First-principles data

1. In₂GaAl₂AsSb₄ in #5: BLYP+D3(BJ) (remark: doubtful: it includes the strain energy of another functional's geometry) ΔHf -0.18 eV/atom
2. TiSnSe₄ in #10: MACE-MPA-0 (machine-learned potential) (remark: doubtful: it includes the strain energy of another functional's geometry) ΔHf -0.68 eV/atom
3. θ-TaN in P-6m2: GGA-PBE (remark: doubtful: it includes the strain energy of another functional's geometry) ΔHf -1.33 eV/atom; vs experimental value: TaN (phase not stated): formation enthalpy = -250.8 kJ/mol (298.15 K)
4. YAuMg in #189: r²SCAN ΔHf -0.47 eV/atom
5. TiAl₂GaO₆ in #146: RPBE (remark: doubtful: it includes the strain energy of another functional's geometry) ΔHf -2.34 eV/atom
6. SnHf3O8 in Immm: GGA-PBE ΔHf -2.96 eV/atom
7. SrPbHf₂O₆ in #121: MACE-MPA-0 (machine-learned potential) ΔHf -3.14 eV/atom
8. HfNCl in Pmmn: PET-OMat-S+D3(BJ) (machine-learned potential) ΔHf -2.07 eV/atom
9. SbAs₃ in #160: PW91 ΔHf 0.01 eV/atom
10. BaZrO₂ in #160: MACE-MPA-0 (machine-learned potential) ΔHf -2.44 eV/atom
11. Ti₂Ag in #139: GGA-PBE ΔHf -0.07 eV/atom; vs experimental value: formation enthalpy = -6.901 kJ/mol (powder, direct synthesis calorimetry)
12. SnSiO₄ in #5: LDA (remark: doubtful: it includes the strain energy of another functional's geometry) ΔHf -2.25 eV/atom
13. rock-salt EuO: MACE-MPA-0 (machine-learned potential) ΔHf -2.93 eV/atom; vs experimental value: formation enthalpy = -587.4 kJ/mol (rock-salt, 298 K)
14. Ca₂GeO₄ in #14: PW91 (remark: doubtful: it includes the strain energy of another functional's geometry) ΔHf -2.63 eV/atom
15. VOCl in Pmmn: PBE+D3(BJ) ΔHf -1.82 eV/atom; vs experimental value: formation enthalpy = -602.5 kJ/mol (298 K)
16. Al₃InB₂N₆ in #1: PET-OMat-S (machine-learned potential) ΔHf -0.95 eV/atom